Simulation summary

| formula | space group | case | method | remark | result | observed |
|---|---|---|---|---|---|---|
| Cd3MgS2Se2 | Cmm2 | - | PBEsol | - | ρ 4.678 g cm⁻³; nearest-neighbor distance averaged over all atoms 2.515 Å; a-axis lattice constant 8.367 Å; cell parameter along the b axis 8.373 Å; c lattice constant 5.914 Å; avg. NN distance at the Mg site (4 neighbors) 2.511 Å | - |
| ordered Hg0.5Zn0.5 | P4/mmm | - | LDA | - | volume per atom 18 Å³/atom | - |
| Os4Li3Si3 | C2/m | - | PET-MAD-S 1.6 (machine-learned potential) | - | K_0 170 GPa | - |
| MgZn3O4 | P3m1 | +3% biaxial strain in the (0001) plane, other dimensions held | r2SCAN | - | m_e* 0.23 m_0 | - |
| Ga2AlPAs2 | P3m1 | +1% biaxial strain in the (0001) plane | PBE | - | volume per atom 23 Å³/atom | - |
| tetragonal K2SnCl6 | P4/mnc | +1.2% biaxial strain in the (001) plane | PET-OMAD-S (machine-learned potential) | - | volume per atom 28 Å³/atom | unstrained K2SnCl6 (P4/mnc): volume = 27.61 Å³/atom (diffraction) |
| Ge3Si3N8 | P-6 | +1% uniaxial strain along [0001] | PET-OMat-S (machine-learned potential) | - | volume per atom 12 Å³/atom | - |
| In2PtBi2 | C2/c | +2.4% biaxial strain in the (001) plane | PBE | - | longest Bi–neighbour distance in the first coordination sphere 2.957 Å; strain component in the direction normal to (001) -2.735 % | - |
| CdTeMoO6 | P-421m | -1.2% biaxial strain in the (001) plane | PET-OMat-S+D3(BJ) (machine-learned potential) | - | E(ε) − E(0) 2.230 meV atom⁻¹; mean biaxial stress (tension positive) -2.135 GPa | - |
| InGa2AlO6 | R3 | - | PBE+D3 | - | m_e* 0.23 m_0 | - |
| InSb2Ga3N6 | P31m | - | PBEsol | - | near-Fermi-level density of states (DOS, window half-width ≈ 0.4 eV) 0.122 states/eV per atom | - |
| ordered Hf0.5Zr0.5Se2 | - | freestanding sheet, +3% uniaxial strain along a shortest lattice vector, other dimensions held | HSE06 | - | EA 4.9 eV | - |
| KLaSn2O6 | P4/mmm | +3% biaxial strain in the (001) plane, other dimensions held | HSE06@PBE | - | calculated minimum direct band gap 2.994 eV | - |
| TaRuAlCo | Pmmm | - | LDA (VWN) | - | magnetic moment 0.1 μB/atom | - |
| Co2OTe | P3m1 | +3.6% uniaxial strain along [11-20] | PET-OMat-S (machine-learned potential) | doubtful: it relaxed to a cell whose proportions differ from the given one's by over 8% | volume per atom 17 Å³/atom | - |
| ordered Sn0.375Ge0.625 | P3m1 | at 0.5 GPa | PBE | - | volume per atom 28 Å³/atom | - |
| ilmenite-type MnNiO3 | R-3 | +4.5% uniaxial strain along [1-100] | PBE | not the ground state; doubtful: the gap is so narrow that the bands may be inverted | m_e* 2.34 m_0 | - |
| Sr2LaMn3O9 | C2/m | - | r2SCAN | - | maximum site-projected spin moment 3.250 Bohr magnetons | - |
| ordered SnS0.5Te0.5 | - | freestanding sheet, +4% biaxial strain in its plane | LAK | - | EA 3.4 eV | - |
| Cs2SBr3I3 | R3m | - | SevenNet-l3i5 (machine-learned potential) | - | K_0 9 GPa | - |
| Ni9Cu3O16 | P-4m2 | - | PBE+U | - | formation energy per atom -1.0 eV/atom | - |
| LuCoMnO4 | R3m | - | PBE | - | calculated band-gap energy 0.0 eV | - |
| Na2BaNBr | P4/mmm | +3% biaxial strain in the (110) plane | MACE-MPA-0 (machine-learned potential) | - | volume per atom 28 Å³/atom | - |
| HfWO5 | Pmc21 | - | r2SCAN | doubtful: it includes the strain energy of another functional's geometry | formation energy per atom -2.8 eV/atom | - |